Calculated properties

Compound & Symmetry & System & Method & V/N [Å^3/atom] & experiment \\
\hline
Cl5Cs3Ni & I4/mcm & - & r2SCAN+U+rVV10 & 33 & - \\
ClLa4LuS4 & R-3m & spin polarisation off & r²SCAN & 24 & - \\
NaPaO3 & Im-3 & - & r²SCAN & 15 & - \\
CoKO2 & I-4 & - & r2SCAN+U & 15 & CoKO2 (P4/nmm): volume 14.36 Å³/atom (diffraction) \\
Rb2MnCl5 & P4/mmm & - & r2SCAN+U+rVV10 & 30 & - \\
SiTiY & P4/nmm & - & GGA-PBE & 21 & - \\
LiMo3O8Y & P3m1 & - & r2SCAN+U & 12 & - \\
AlBiHf2Pd2 & I-42d & - & r²SCAN & 21 & - \\
HoSiTi & P4/nmm & - & GGA-PBE & 20 & - \\
SrPb3F8 & R-3m & - & PBE0 & 17 & - \\
HgNa2S2 & C2/m & - & r²SCAN & 25 & - \\
MgScTl & Cmmm & - & r²SCAN & 22 & - \\
Br3I4Ta3Te & P3m1 & - & r2SCAN+rVV10 & 30 & - \\
Dy2MnO7Sb & Imma & - & r2SCAN+U & 12 & - \\
potassium metaaluminate & P4_12_12 & - & r²SCAN & 15 & KAlO2 (Pbca): volume 14.35 Å³/atom (300 K, diffraction) \\
Cs6Fe2O5 & C2/m & - & r²SCAN & 26 & - \\
Ag3Fe4O8 & C2/m & - & r2SCAN+U & 13 & - \\
InRuSc2 & P4/mmm & - & GGA-PBE & 20 & volume 19.23 Å³/atom (293 K, diffraction) \\
ordered AtI0.5Cl0.5 & Pm & - & r2SCAN+rVV10 & 41 & - \\
NdAuSn & F-43m & - & GGA-PBE & 27 & - \\
BaKS4V & P2_1/m & - & GGA-PBE & 30 & - \\
Co4Ta5Te6 & P-3m1 & - & r2SCAN+rVV10 & 23 & - \\
PtSc2Sn2 & Immm & - & r²SCAN & 22 & - \\
Cs2Se5 & P2_12_12_1 & spin polarisation off & r2SCAN+rVV10 & 36 & - \\